Crystal, Symmetry, Case, Method, Remark, Result, lab value
BiFeO6Sc2, "R3, No. 146", -, DFT-PBEsol, -, largest spin moment on one atom 3.932 μB, -
ordered AlP0.25As0.5Sb0.25, "Pmm2, No. 25", "selenium substituting for phosphorus, 1 out of 4", revPBE, doubtful: it includes the strain energy of another functional's geometry, substitution energy 0.85 eV, -
C49 titanium disilicide, "Cmcm, No. 63", "(001) surface, film thickness 8.9 Å", DFT-PBE, -, work function 4.48 eV, TiSi2 (Fddd): work function = 3.95 eV
BiSb3SeTe5, Cm, "P substituting for Te (site 1 of 5), 1 in 15", PBE+D3(BJ), -, lattice constant a 7.308 Å; lattice constant b 4.210 Å; lattice constant c 19.89 Å; mean distance from the doped site to its 3 nearest neighbours 2.648 Å; change in volume per atom -2.324 %, -
ordered Zr0.5Ti0.5C, "R-3m, No. 166", "neutral titanium vacancy, 28-atom simulation cell", DFT-PBE, -, density of states within about 0.4 eV of the Fermi level 0.292 states/eV per atom, -
Bi2Sb4Te9, -, 2D slab, DFT (LDA), -, ionization potential 5.34 eV, -
ordered Ta0.5Nb0.5P, "Cm, No. 8", "(010) surface, film thickness 5.0 Å", DFT-HSE06, -, work function 4.70 eV, -
CNTaTi, "R3m, No. 160", "boron substituting for carbon, 1 out of 7", DFT-r2SCAN, -, substitution energy 0.65 eV, -
GaAlPSb, P3m1, "(11-20) surface, 4.1 Å film", DFT (LDA), -, theoretical smallest direct gap 1.640 eV, -
strontium iron arsenide (SrFe2As2), "I4/mmm, No. 139", "(101) surface, film thickness 7.4 Å", DFT-PBEsol, doubtful, density of states within about 0.2 eV of the Fermi level 0.855 states/eV per atom, -
Bi2O2S, I4/mmm, "(100) surface, 5.7 Å film", DFT-PBEsol, -, work function 4.35 eV, -
In2PSb, R3m, "Mg substituting for In (next to 1 P and 3 Sb), 1 in 14", DFT-PBEsol, -, density of states within about 0.4 eV of the Fermi level 0.133 states/eV per atom, -
ordered Ga0.6Al0.4As, "R3m, No. 160", "neutral antisite gallium on the arsenic sublattice (site 1 of 5), 40-atom simulation cell", HSE06+D3(BJ)-ATM, doubtful, net spin moment of the cell 0.500 μB; largest spin moment on one atom 0.060 μB, -
alpha-elemental tin, "Fd-3m, No. 227", -, SevenNet-0 (machine-learned potential), -, volume 36.6 Å³ per atom, volume = 34.19 Å³/atom (diffraction)
Mo5Ta, "Cmmm, No. 65", "lead substituting for molybdenum (next to 4 Mo and 4 Ta), 5% Pb doping", DFT-PBE, -, density of states within about 0.4 eV of the Fermi level 0.611 states/eV per atom, -
ordered As2S1.5Se1.5, -, "neutral selenium vacancy (site 3 of 3) in a sheet, 30-atom simulation cell", DFT-HSE06, doubtful, electron affinity 3.99 eV, -
ordered Hf0.5Zr0.5Se2, "P21/m, No. 11", "2D slab, 2 layers thick", optB88-vdW, -, hole mass (harmonic mean over directions) 0.177 m_e, -
Al2GaSb3, -, "(11-20)-oriented film, approximately 9 Å thick, {110} in cubic notation", PBE+D3(BJ), -, electron affinity 3.90 eV, -
vacancy-ordered double perovskite rubidium hexachloropalladate(IV), "Fm-3m, No. 225", "(111) surface, film thickness 11.4 Å", SCAN, doubtful: it includes the strain energy of another functional's geometry, surface energy 0.11 J/m², -
GaAl4As5, Imm2, "(100) surface, 8.0 Å film", HSE06@PBE, -, electron affinity 3.91 eV, -
LiTaZr, "P63/mmc, No. 194", -, r²SCAN+D3(BJ), -, density of states within about 0.2 eV of the Fermi level 1.380 states/eV per atom, -
C2K2Pt, "P-3m1, No. 164", "(11-20) surface, film thickness 10.2 Å", DFT (LDA), -, ionization potential 2.61 eV, -
PbSe2Sn, -, 2D slab, DFT-r2SCAN, -, ionization potential 4.26 eV, -
CoFe, -, "(11-20)-oriented film, thickness ≈ 9 Å", DFT-PBE, "doubtful: a missing or small moment may come from starting with too little spin, or none", density of states within about 0.2 eV of the Fermi level 2.447 states/eV per atom, -